DFT results

formula  symmetry  system  measured  method  remark  result
YGa2AlN4  Pm  -  -  GGA-PBEsol  -  orientationally averaged effective hole mass (harmonic average) 1.721 m_e
AgInPBr  I2_12_12_1  at 2 gigapascals  -  GGA-PBEsol  -  longest P bond length in the first coordination shell 2.445 Å; relative change in volume ΔV/V0 -4.920 %
anatase (titanium(IV) oxide)  -  (001) biaxial strain, ε = -2%  unstrained TiO2 (I41/amd): volume = 11.37 Å³/atom (298 K, diffraction)  PET-MAD-S 1.6+D3(BJ) (machine-learned potential)  -  cell volume per atom 11.1 Å3/atom
Mo2S3Se  P-3m1  (0001) biaxial strain, ε = +3%  -  PBE+D3(BJ)  -  perpendicular strain ε⊥ along the (0001) normal -1.014 %
ScGaAl2P4  P4/mmm  -  -  SevenNet-0 (machine-learned potential)  -  cell volume per atom 17.2 Å3/atom
HgMg7Te8  Pm  -  -  r²SCAN+D4  -  orientationally averaged effective hole mass (harmonic average) 0.440 m_e
Ni4Si3Ge  Pm  -  -  GGA-PBE  -  DOS near EF (about ±0.2 eV) 0.300 states/eV per atom
La2AgGa  P4/mmm  at 6 GPa  -  DFT-LDA  doubtful: the average over energy may be far from the value at the Fermi level itself, and can even change the other way  DOS near EF (about ±0.2 eV) 0.861 states/eV per atom
antifluorite dimagnesium stannide  Fm-3m  -  volume = 25.80 Å³/atom (diffraction)  r²SCAN  -  cell volume per atom 25.8 Å3/atom
MgSc2O4  Fd-3m  -  -  GGA-PBE  -  orientationally averaged effective hole mass (harmonic average) 1.154 m_e
SrFe2HfO6  R32  -  -  PET-OMat-S (machine-learned potential)  without LO-TO splitting  highest phonon wavenumber at q = 0 (without LO–TO splitting) 700 1/cm
iron monoboride (FeB)  Pnma  (001) biaxial strain, ε = -1%  unstrained FeB (Pnma): volume = 8.23 Å³/atom (300 K, diffraction)  MACE-MPA-0 (machine-learned potential)  -  cell volume per atom 7.7 Å3/atom
Pb2ZrHfO6  Pmm2  (001) biaxial strain, ε = -2%  -  r²SCAN  doubtful  orientationally averaged effective hole mass (harmonic average) 0.558 m_e
PbSrTi2O6  P4mm  -3% uniaxial strain parallel to [110]  -  WC  -  cell volume per atom 12.0 Å3/atom
LiMgAuSn  F-43m  -  volume = 16.89 Å³/atom (diffraction)  DFT-LDA  -  cell volume per atom 17.5 Å3/atom
Ba2HfZrO6  P4/mmm  -  -  HSE06@PBE  -  calculated band gap Eg 5.17 eV
B5N3As2  R3m  -  -  GGA-PBEsol  -  DOS near EF (about ±0.2 eV) 0.088 states/eV per atom
T′-La2CuO4  I4/mmm  at 2 GPa  -  revPBE  -  calculated band gap Eg 0.00 eV
stannite CZGeS  I-42m  -  band gap = 2.25 eV (stannite, 300 K, direct)  rev-vdW-DF2  -  calculated minimum direct energy gap 0.278 eV
WSeTe  -  two-dimensional structure  -  GGA-PBE  -  average nearest-neighbor distance 2.611 Å; separation of the outermost nuclei along the surface normal 3.675 Å; lattice parameter a 3.441 Å; lattice constant b 5.944 Å; mean distance d_avg of the 6 nearest atoms from the W site 2.646 Å
TiNb2N3  C2/m  (001) biaxial strain, ε = -3.6%  -  GGA-PBE  -  lattice parameter a 5.152 Å; lattice constant b 8.909 Å; lattice parameter c 5.515 Å; mass per unit volume 7.608 g cm⁻³; average nearest-neighbor distance 2.120 Å; minimum first-shell coordination distance d_min of Ti 2.083 Å
SnGeSi  P3m1  -  -  GGA-PBEsol  -  formation energy from the elements 0.10 eV atom⁻¹
Co3NiAl4  R3  -1.5% uniaxial strain parallel to [11-20]  -  CHGNet 0.3.0 (machine-learned potential)  -  cell volume per atom 12.1 Å3/atom
Mg3SiGe2N6  P31m  P31m-ordered, unlike-pair fraction 33%  -  PET-OMat-S (machine-learned potential)  -  formation energy from the elements -0.58 eV atom⁻¹